r²SCAN run on Li4Ga3H12(BH4) (P2) finished: volume per atom = 11.6 Å3/atom
r²SCAN run on Cu2Sb-type MnAlGe (P4/nmm) finished: volume per atom = 14.8 Å3/atom; vs expt.: volume = 15.15 Å³/atom (diffraction)
r2SCAN+rVV10 run on Zn(OH)F (P6_3mc) finished: volume per atom = 10.0 Å3/atom; vs expt.: Zn(OH)F (Pnma): volume = 9.38 Å³/atom (diffraction)
r²SCAN run on LiSmO2 (C2/m) finished: volume per atom = 11.9 Å3/atom
r²SCAN run on Ag5H2F12 (P2_1/c) finished: volume per atom = 12.8 Å3/atom
r2SCAN+rVV10 run on RuOCl2·2H2O (C2/m) finished: volume per atom = 11.9 Å3/atom
r2SCAN+rVV10 run on K2NaAlP2 (Ibam) finished: volume per atom = 24.8 Å3/atom
GGA-PBE run on K2NiF6 (Fm-3m) finished: volume per atom = 15.9 Å3/atom
r²SCAN run on RbBeSbF6 (P2_1) finished: volume per atom = 17.0 Å3/atom
r²SCAN run on CsRbCo2O5 (R3) finished: volume per atom = 21.1 Å3/atom
r2SCAN+rVV10 run on CuCrP2Se6 (C2) finished: volume per atom = 22.2 Å3/atom
r²SCAN run on Er2TiRe2Si3 (Cmcm) finished: volume per atom = 16.7 Å3/atom
r²SCAN run on NbNiBe4 (Cmmm) finished: volume per atom = 9.9 Å3/atom
r2SCAN+rVV10 run on CrTiO4 (I-4m2) finished: volume per atom = 10.9 Å3/atom
HSEsol run on In2TiCl6 (Fm-3m) finished: volume per atom = 25.3 Å3/atom
r²SCAN run on cubic double perovskite Sr2CrReO6 finished: volume per atom = 11.9 Å3/atom